Calculations on NbPtSe2Te2 (P2/m, no. 10) with DFT-LDA yield a theoretical band gap of 0.00 eV. Calculations on Sn3GeTe3Se (R3m, no. 160) with PET-OMat-S (machine-learned potential) yield a volume of 31.6 Å³ per atom. Calculations on Sr2Fe2O5 (P4/mmm, no. 123) (magnetic ordering: ferromagnetic) with DFT (PBE) yield a volume of 12.8 Å³ per atom. As measured, Sr2Fe2O5 (Ima2) has a volume of 13.57 Å³/atom (diffraction). Calculations on PbWSe4 (P2/m, no. 10) with rSCAN (remark: doubtful: it includes the strain energy of another functional's geometry) yield a formation energy of -0.29 eV per atom. With DFT (PBEsol), we obtain for monoclinic zirconia (P2_1/c, no. 14) (remark: doubtful; without LO-TO splitting) a highest zone-center phonon of 736 cm⁻¹. When it is measured, the highest zone-centre phonon is 753 cm⁻¹ (monoclinic, powder, Raman spectroscopy). Calculations on Pb3HgS4 (R-3m, no. 166) with PET-OMat-S (machine-learned potential) (remark: without LO-TO splitting) yield a highest zone-center phonon of 233 cm⁻¹. With PET-OMat-S (machine-learned potential), we obtain for InGa5N6 (R3) (+1.6% biaxial strain in the (11-20) plane) an energy relative to the unstrained cell of 6.478 meV/atom and a mean in-plane stress, positive in tension of 5.080 GPa. With PET-MAD-S 1.6+D3(BJ) (machine-learned potential), we obtain for cubic cesium tin chloride (Pm-3m, no. 221) a shear modulus (Hill average) of 10.44 GPa, a Young's modulus (Hill average) of 27.57 GPa, an elastic constant C11 of 55.44 GPa, an elastic constant C12 of 10.62 GPa, an elastic constant C44 of 5.91 GPa and a Poisson's ratio (Hill average) of 0.320. With DFT (PBEsol), we obtain for CdHg2Te3 (C2, no. 5) (+1.5% axial strain along [100] at fixed cross-section) an electron effective mass of 0.38 electron masses. Calculations on spinel silicon nitride with revPBE yield a theoretical band gap of 3.48 eV. In experiments on it, the band gap is 4.8 eV (c (cubic)). With PW91, we obtain for an atomically thin sheet of AgBiCl4 (in the unit cell of NaBiCl4) an electron affinity of 4.81 eV. Calculations on an atomically thin sheet of Sn2SbPCl2 with PBEsol+D3(BJ) (remark: doubtful) yield an electron affinity of 4.41 eV. Calculations on Ru3Rh (Pmm2, no. 25) with DFT (PBEsol) yield a density of states within about 0.2 eV of the Fermi level of 0.878 states/eV per atom and a mean Fermi velocity of 5.143 10⁵ m/s. Calculations on W2TiVS8 (Pmm2) with vdW-DF-cx yield a density of states within about 0.4 eV of the Fermi level of 0.482 states/eV per atom. With HSE06@PBE, we obtain for In2CdS4 (Fd-3m, no. 227) a theoretical band gap of 2.37 eV. Experiment gives it a band gap of 2.2 eV (spinel, 298 K, indirect). With DFT (PBEsol), we obtain for Ta3Li (Pm-3n, no. 223) a density of 13.61 g/cm³, a mean distance to the nearest neighbour of 2.635 Å, a lattice constant a of 5.119 Å and a mean distance from the Li site to its 12 nearest neighbours of 2.862 Å.